Computed values

GGA-PBE run on trigonal MoCrN2 (space group P-3m1) (remark: doubtful) finished: density = 7.988 g/cm³, mean distance to the nearest neighbour = 2.075 Å, lattice constant a = 2.798 Å, lattice constant c = 5.396 Å, mean distance from the Cr site to its 6 nearest neighbours = 2.043 Å
HSE06@PBE run on monoclinic Zn2SO (space group Cm), under +3% shear between [001] and [100] finished: calculated band gap = 2.66 eV; vs lab value: ZnO0.5S0.5 (alloy): band gap 2.6 eV (films by pulsed laser deposition and ALD)
GGA-PBEsol run on CuNi2O3 (space group C2/m), -2.4% uniaxial strain along [001], other dimensions held finished: magnetic moment = 0.06 μB per atom
PBE+D3(BJ) run on NbMoSe4 (space group P-6m2) finished: resistivity times mean free path, ρλ (along c) = 177.4 10⁻¹⁶ Ω m²
GGA-PBEsol run on trigonal lanthanum yttrium oxide (space group P3m1) finished: volume = 14.6 Å³ per atom
MACE-MPA-0 (machine-learned potential) run on tetragonal copper(I) vanadate (space group I-42m) finished: volume = 12.2 Å³ per atom
revPBE run on SnSi5C6 (space group P3m1) finished: calculated band gap = 0.95 eV
HSE06@PBE run on orthorhombic CdCa3O4 (space group Cmmm), -0.5% strain applied along the [100] axis finished: calculated smallest direct gap = 4.549 eV
PBE+D3(BJ) run on In2Te3 (space group Imm2), +3% uniaxial strain along [001] finished: volume = 36.0 Å³ per atom; vs lab value: unstrained In2Te3 (F-43m): volume 35.18 Å³/atom (diffraction)
GGA-PBEsol run on Pt2GaSb (space group Pmn21) finished: formation energy = -0.52 eV per atom
r²SCAN run on monoclinic HgMg5O6 (space group C2/m) (remark: doubtful: it includes the strain energy of another functional's geometry) finished: formation energy = -2.46 eV per atom
GGA-PBEsol run on cubic perovskite HgCsF3 (remark: without LO-TO splitting) finished: highest zone-center phonon = 361 cm⁻¹
MACE-MPA-0 (machine-learned potential) run on rhombohedral In2Y3N5 (space group R-3m) finished: shear modulus (Hill average) = 79.83 GPa, Young's modulus (Hill average) = 202.5 GPa, elastic constant C11 = 279.2 GPa, elastic constant C12 = 95.05 GPa, elastic constant C13 = 75.75 GPa, elastic constant C33 = 262.6 GPa
PET-OMAD-S (machine-learned potential) run on orthorhombic lithium chromate (space group Cmcm) finished: bulk modulus = 54 GPa
PBEsol0 run on cubic thallium lead iodide (space group Pm-3m) finished: calculated band gap = 2.49 eV; vs lab value: TlPbI3 (Cmcm): band gap 2.25 eV (single crystal)
GGA-PBEsol run on hexagonal Nb3CoS6 (space group P6322), (0001) in-plane biaxial strain of +3% finished: volume = 16.7 Å³ per atom
SevenNet-l3i5 (machine-learned potential) run on tetragonal Zr2Ba3O7 (space group I4/mmm) finished: formation energy = -3.13 eV per atom
GGA-PBEsol run on trigonal ordered Cd0.25Zn0.75O (space group P3m1) (remark: doubtful: the gap is so narrow that the bands may be crossed or inverted) finished: calculated band gap = 0.09 eV; vs lab value: Cd0.25Zn0.75O (alloy, P63mc): band gap 2.46 eV (film, near-band-edge luminescence)
PET-OMat-S (machine-learned potential) run on TaMoN2 (space group P-6), +2% uniaxial strain along [11-20] finished: energy relative to the unstrained cell = 4.264 meV/atom, uniaxial stress, positive in tension = 5.878 GPa
SCAN run on Ti3Co3Ge2Si (space group P-62m), +1% biaxial strain in the (0001) plane finished: spin polarisation near the Fermi level = -19.32 %, largest spin moment on one atom = 1.153 μB
PET-OMat-S+D3(BJ) (machine-learned potential) run on YScAlN3 (space group P3m1) finished: bulk modulus = 199 GPa
PET-MAD-S 1.6 (machine-learned potential) run on trigonal ordered Sn0.25Si0.75 (space group P3m1) finished: volume = 23.6 Å³ per atom
GGA-PBE run on monoclinic ordered InTe0.125Se0.125S0.75 (space group Cm), (010) in-plane biaxial strain of -0.5% (remark: doubtful: the result may have an error that comes from the set-up or the analysis) finished: electron effective mass = 0.39 electron masses
GGA-PBE run on cubic Ta3SiGe4 (space group P-43m) finished: volume = 24.6 Å³ per atom
r²SCAN run on trigonal PbSi7C8 (space group P3m1) finished: electron effective mass = 0.41 electron masses
PBE+D3(BJ) run on orthorhombic antimony trisulfide, at the lattice parameters of Sb2Se3 finished: mean distance to the nearest neighbour = 2.527 Å, mean distance from the S site to its first shell of neighbours = 2.605 Å
PET-OMat-S+D3(BJ) (machine-learned potential) run on high quartz (silica), (0001) in-plane biaxial strain of -2% finished: energy relative to the unstrained cell = 4.798 meV/atom, mean in-plane stress, positive in tension = -2.748 GPa
GGA-PBEsol run on monoclinic Nb3Ti (space group P2/m) finished: volume = 17.2 Å³ per atom
LDA run on orthorhombic Sn2BiKO6 (space group Amm2) finished: calculated smallest direct gap = 1.581 eV
GGA-PBE run on monoclinic TiNaKO3 (space group C2/c), +1.5% strain applied along the [010] axis (remark: doubtful) finished: hole mass (harmonic mean over directions) = 2.700 m_e
GGA-PBEsol run on trigonal Cu5Pt (space group P-3m1), at the lattice parameters of NiCu5 finished: mean distance to the nearest neighbour = 2.457 Å, mean distance from the Pt site to its 12 nearest neighbours = 2.567 Å
PET-MAD-S 1.6 (machine-learned potential) run on monoclinic Ta5W3 (space group P2/m) finished: lowest optical phonon at the zone centre (negative if imaginary) = 101.0 cm⁻¹